DFT results

Compound	Symmetry	Case	Method	Remark	Result	lab value
Sn2SiGeO8	Pmmm, #47	-0.5% [100] uniaxial strain	r²SCAN+D3(BJ)	-	calculated E_g 1.84 eV	-
ZnTiO3 (zinc metatitanate)	Pm-3m, #221	fixed CdTiO3 cell	DFT (PBE)	-	calculated E_g 0.00 eV	unstrained ZnTiO3 (R-3): band gap 3.1 eV
Au	Fm-3m	at 12 GPa	DFT (PBEsol)	-	unit cell dimension a 4.004 Å; ρ 20.38 g cm⁻³; mean nearest-neighbour (NN) spacing 2.831 Å; minimum distance from Au to its nearest neighbors 2.831 Å; longest Au bond length in the first coordination shell 2.831 Å; relative volume change -5.601 %	Au (fcc, Fm-3m) at ambient pressure: a = 4.079 Å (298 K, X-ray diffraction), density 19.32 g/cm³ (273 K)
Nb3Ge (triniobium germanide)	Pm-3m, #221	-	DFT (PBE)	doubtful	avg. Fermi velocity v_F 3.198 10⁵ m/s	-
GeSi5	P3m1, #156	+0.75% isotropic strain within the (0001) plane	MS2	-	cell volume per atom 20.8 Å^3/atom	-
LiNbO2 (lithium niobite)	P63/mmc, #194	-	GW (G0W0@PBE)	-	calculated E_g 2.43 eV	-
Ta2NbN3	P-6, #174	+1% isotropic strain within the (10-10) plane	DFT (PBEsol)	-	energy relative to the unstrained structure 4.121 meV per atom; mean in-plane stress (negative in compression) 6.214 GPa	-
Hg3S2Se	P3m1, #156	-	Stillinger-Weber (force field)	-	elastic modulus C44 20.00 GPa; polycrystalline Poisson's ratio ν (Hill average) 0.341; isotropic aggregate V_P 3.409 km s⁻¹; polycrystalline shear wave velocity 1.676 km s⁻¹; Debye temperature derived from elastic moduli 188.9 K	-
BaSrHf2O6	P4/mmm, #123	P = 5 GPa	DFT (PBE)	-	calculated E_g 3.75 eV	-
InTlSe2	I4/mcm	-0.75% biaxial strain in the (001) plane	PET-OMAD-S (machine-learned potential)	-	cell volume per atom 25.7 Å^3/atom	unstrained InTlSe2 (I4/mcm): volume 27.77 Å³/atom (diffraction)
Ga3AsSb2	I-4m2, #119	-	PBEsol0	-	calculated smallest valence-to-conduction band gap at the same k-point 1.251 eV	-
Mo2Si5C7	R3m	at 8 GPa	DFT (PBEsol)	-	density of states within about 0.4 eV of the Fermi energy 0.264 states/eV per atom	-
SnSi5C6	P3m1, #156	+3% [11-20] uniaxial strain	HSE06@PBE	-	calculated smallest valence-to-conduction band gap at the same k-point 3.453 eV	-
Zn3In2Si3N8	Pm, #6	-	DFT (PBEsol)	doubtful	E_form -0.50 eV per atom	-
Ge5SiN8	R-3m, #166	-	HSE06@PBE	-	calculated E_g 3.26 eV	-
β-zinc pyrovanadate	C2/m, #12	+1% isotropic strain within the (010) plane	DFT (PBEsol)	-	longest Zn bond length in the first coordination shell 2.306 Å; out-of-plane strain normal to (010) -1.244 %	-